First-principles data

As measured, unstrained C (diamond, Fd-3m) has a smallest direct gap of 7.02 eV (single crystal, 295 K, type IIb, optical). When C (Fd-3m) (+3% biaxial strain in the (001) plane, other dimensions held) is calculated with GW (G₀W₀@PBE), the calculated minimum direct band gap is 6.660 eV.
When trigonal In2GaN3 (No. 156) (shear strain of +4.5% between the [1-100] and [0001] directions) is calculated with PBE0@PBE, the calculated minimum direct band gap is 1.673 eV.
When rhombohedral SnCdZn4O6 (No. 146) is calculated with MS2, the calculated minimum direct band gap is 1.764 eV.
In experiments on unstrained InGaO3 (β-Ga2O3 type, C2/m), the band gap is 3.3 eV (approximate). When rhombohedral InGaO3 (No. 148) (uniaxial strain ε = +1.6% along [0001]) is calculated with GW (G₀W₀@PBE), the calculated minimum direct band gap is 3.240 eV.
When rhombohedral YAlO3 (yttrium orthoaluminate) (No. 167) (+1.5% equibiaxial strain in (0001)) is calculated with PBE0@PBE, the calculated minimum direct band gap is 7.590 eV.
We ran GW (G₀W₀@PBE) on GaAlPSb (Pmm2) (remark: doubtful: the step to a band edge, which was taken from another method's bands, may not hold here) and found that its calculated minimum direct band gap is 1.022 eV.
We ran r²SCAN on a sheet of GaTe (on the lattice of GaSe) and found that its calculated minimum direct band gap is 2.938 eV.
When tetragonal Ga6P5As (No. 115) (+1% uniaxial deformation along [100], cell otherwise fixed) is calculated with HSE06@PBE, the calculated minimum direct band gap is 2.105 eV.
When Ge0.75Sn0.25S (Pnma) is measured, the smallest direct gap is 1.43 eV (nanostructure, diffuse reflectance). We ran LDA on monoclinic SnGe3S4 (No. 6) and found that its calculated minimum direct band gap is 1.096 eV.
We ran GLLB-SC on tetragonal PbSiS4 (No. 82) (keeping the GeSiS4 lattice) and found that its calculated minimum direct band gap is 1.551 eV.
When rhombohedral PbHgS2 (No. 160) is calculated with PBE, the calculated minimum direct band gap is 1.040 eV.
When Zn4SSeTe2 (Pm) (at 1.5 GPa) is calculated with HSE06@PBE, the calculated minimum direct band gap is 1.759 eV.
We ran GLLB-SC on trigonal GaAl2PAs2 (No. 156) (-2.4% equibiaxial strain in (0001)) and found that its calculated minimum direct band gap is 2.487 eV.
When hexagonal BiF5 (bismuth pentafluoride) (No. 194) is calculated with HSE06@PBE, the calculated minimum direct band gap is 4.390 eV.
When monoclinic Si5GeN8 (No. 6) is calculated with PBEsol, the calculated minimum direct band gap is 4.034 eV.
Measurements on BN (hexagonal (h-BN), P63/mmc) find a smallest direct gap of 6.45 eV (film, doped, 300 K, photocurrent excitation spectroscopy). We ran HSE06@PBE on h-boron nitride ((0001) plane strained biaxially by +2.4%, remaining dimensions unchanged) and found that its calculated minimum direct band gap is 4.621 eV.
We ran HSE06 on a sheet of MoS2 (+4.5% biaxial strain in its plane) and found that its calculated minimum direct band gap is 1.812 eV.
As measured, unstrained LaAlO3 (R-3c) has a band gap of 5.6 eV (single crystal, optical measurement). We ran PBEsol on LaAlO3 (Imma) (on the lattice of LaCoO3) and found that its calculated minimum direct band gap is 3.730 eV.
When Na4SnO4 (P-1) (+1% uniaxial strain along [001]) is calculated with PBE0@PBE, the calculated minimum direct band gap is 4.374 eV.
When HfTiSn2O8 (P3m1) (+1.5% uniaxial strain along [0001]) is calculated with WC, the calculated minimum direct band gap is 3.675 eV.
When SnSi3 (R3m) is calculated with rVV10, the calculated minimum direct band gap is 0.288 eV.
When cubic PbTiO3 (lead titanate) (No. 221) (keeping the PbHfO3 lattice) is calculated with LAK, the calculated minimum direct band gap is 2.171 eV.
We ran PBEsol on LuAl3O6 (R3) and found that its calculated minimum direct band gap is 4.793 eV.
As measured, CdZnSe2 (alloy, F-43m) has a band gap of 2.1 eV (experimental value quoted from Adachi's 2009 compilation). When tetragonal CdZnSe2 (No. 115) is calculated with PW91, the calculated minimum direct band gap is 0.677 eV.
As measured, Sb4S3Se3 (alloy, Pnma) has a band gap of 1.33 eV (nanostructure, optical absorption). We ran HSE06 on Sb4S3Se3 (P21/m) (+0.5% biaxial strain in the (001) plane) and found that its calculated minimum direct band gap is 1.532 eV.
We ran PBE+D3(BJ) on orthorhombic AgBiPCl (No. 31) (+1.5% uniaxial deformation along [100], cell otherwise fixed) and found that its calculated minimum direct band gap is 0.716 eV.
We ran PBE on rhombohedral Sc4AlN5 (No. 166) ((0001) plane strained biaxially by +2.4%, remaining dimensions unchanged) (remark: doubtful: the gap is so narrow that the bands may be crossed or inverted) and found that its calculated minimum direct band gap is 1.351 eV.
When monoclinic Ge3Si3N8 (No. 9) ((001) plane strained biaxially by +2.4%, remaining dimensions unchanged) is calculated with HSE06@PBE, the calculated minimum direct band gap is 4.140 eV.
We ran HSEsol on orthorhombic Sc2ZrGeO7 (No. 36) and found that its calculated minimum direct band gap is 3.421 eV.
We ran PW91 on a sheet of Tl4O3 and found that its calculated minimum direct band gap is 1.291 eV.
When CsCl (Pm-3m) is measured, the band gap is 8.3 eV. We ran HSE06@PBE on cubic CsCl (cesium chloride) (No. 216) and found that its calculated minimum direct band gap is 5.965 eV.
In the lab, SiO2 (P42/mnm) shows an optical gap of 8.75 eV (single crystal, 290 K, optical absorption threshold). We ran LDA on fluorite-type silica and found that its calculated minimum direct band gap is 1.755 eV.